* Ni₂SnSi (Pmm2), on the lattice of Ni2GeSi: PBE calculated band gap 0.0 eV
* Ge3Si2C3 (P3m1): PBE density of states within about 0.2 eV of the Fermi level 0.194 states/eV per atom
* HfTiC2 (P4/mmm): r²SCAN density of states within about 0.2 eV of the Fermi level 0.125 states/eV per atom, shear modulus (Hill average) 190.5 GPa, Young's modulus (Hill average) 456.6 GPa, elastic constant C11 504.7 GPa, elastic constant C12 136.3 GPa, elastic constant C13 114.6 GPa
* NaFeAs (P4/nmm), +2% uniaxial strain along [001]: PBE (remark: doubtful) density of states within about 0.2 eV of the Fermi level 0.515 states/eV per atom, energy relative to the unstrained cell 0.739 meV/atom, uniaxial stress, positive in tension 0.766 GPa
* GeSn5N8 (Pm): PET-OMat-S (machine-learned potential) formation energy 0.2 eV/atom
* NaLiMg₂F₆ (Amm2), -2% biaxial strain in the (100) plane: PBEsol+D3 energy relative to the unstrained cell 3.657 meV/atom, mean in-plane stress, positive in tension -3.085 GPa
* K2NiF4-type Sr₂MoO₄, at 2 GPa: PBEsol change in volume -1.288 %
* spinel CdAl₂O₄, -0.8% uniaxial strain along [001]: LDA energy relative to the unstrained cell 0.230 meV/atom, uniaxial stress, positive in tension -0.892 GPa
* Bi4Sb2STe8 (C2/m): rVV10 volume 34 Å³/atom
* CsCl-type MgLi: PBE elastic constant C44 28.66 GPa, Poisson's ratio (Hill average) 0.233, longitudinal speed of sound in a polycrystal 6.132 km/s, transverse speed of sound in a polycrystal 3.619 km/s, elastic Debye temperature 438.7 K
* Hf₃ZrC₂N₂ (C2/m), +1.2% biaxial strain in the (001) plane: PBE density of states within about 0.2 eV of the Fermi level 0.241 states/eV per atom, energy relative to the unstrained cell 5.814 meV/atom, mean in-plane stress, positive in tension 6.311 GPa
* Ta₂O₅ (I4/mmm): rev-vdW-DF2 calculated smallest direct gap 1.685 eV [experimental value: Ta2O5 (Amm2): band gap = 4.0 eV (powder, diffuse reflectance)]
* MnFe₂Al (I4/mmm), at 3 GPa: PBEsol volume 11 Å³/atom
* NbSSe, nanosheet: LDA density of states within about 0.2 eV of the Fermi level 0.919 states/eV per atom, mean in-plane Young's modulus of the sheet 92.41 N/m
* PdS2 (Pbca), -2.4% biaxial strain in the (001) plane: LAK calculated smallest direct gap 1.121 eV
* Cr₃Mn₃Ni₁₆Si₇ (P1): PBE largest spin moment on one atom 3.600 μB
* CoCl2, sheet, +2% uniaxial strain along a shortest lattice vector: r²SCAN largest spin moment on one atom 2.634 μB
* Li₃In (Fm3̄m): PET-MAD-S 1.6 (machine-learned potential) shear modulus (Hill average) 9.98 GPa, Young's modulus (Hill average) 26.34 GPa, elastic constant C11 27.58 GPa, elastic constant C12 22.71 GPa, elastic constant C44 22.91 GPa, Poisson's ratio (Hill average) 0.320
* InP: LDA volume 25 Å³/atom [experimental value: volume = 25.27 Å³/atom (diffraction)]
* CoCuInSb (Pmn21): PET-OMat-S (machine-learned potential) volume 18 Å³/atom
* TaTi₃Si₈ (Pmm2): SCAN (remark: doubtful: it includes the strain energy of another functional's geometry) formation energy -0.4 eV/atom
* Fe2PBr (R3m): SevenNet-l3i5 (machine-learned potential) bulk modulus 62 GPa
* AgGa (Cmmm), on the lattice of AgAl: PBEsol density of states within about 0.2 eV of the Fermi level 0.272 states/eV per atom, mean Fermi velocity 11.52 10⁵ m/s
* La₂PtPdBi₂ (R3m): SevenNet-0 (machine-learned potential) shear modulus (Hill average) 23.44 GPa, Young's modulus (Hill average) 63.23 GPa, elastic constant C11 98.73 GPa, elastic constant C12 52.40 GPa, elastic constant C13 56.95 GPa, elastic constant C33 97.15 GPa
* LaBiAl₂O₆ (P4₂/mcm), at 8 GPa: PBE+D3 calculated smallest direct gap 3.158 eV
* CdI2-type MgI₂: PBE+D3(BJ) calculated smallest direct gap 3.749 eV
* FeNiSi₄ (P4/mmm): PBE lattice constant a 3.812 Å, lattice constant c 5.385 Å
* Ag₈S (Immm), started as Imm2: LDA formation energy 0.2 eV/atom
* Hf₂Ta₃O₁₀ (C2/m): PBE calculated band gap 0.0 eV
* 21R-SiC, +0.8% biaxial strain in the (10-10) plane: WC calculated band gap 1.6 eV [experimental value: unstrained SiC (21R, R3m): band gap = 2.86 eV (4.2 K, indirect, exciton gap (exciton binding energy not added))]
* Si5Ge3 (P-43m): r²SCAN formation energy 0.0 eV/atom
* LaScGaN₃ (I4mm): PET-OMAD-S (machine-learned potential) lowest optical phonon at the zone centre (negative if imaginary) -177.1 cm⁻¹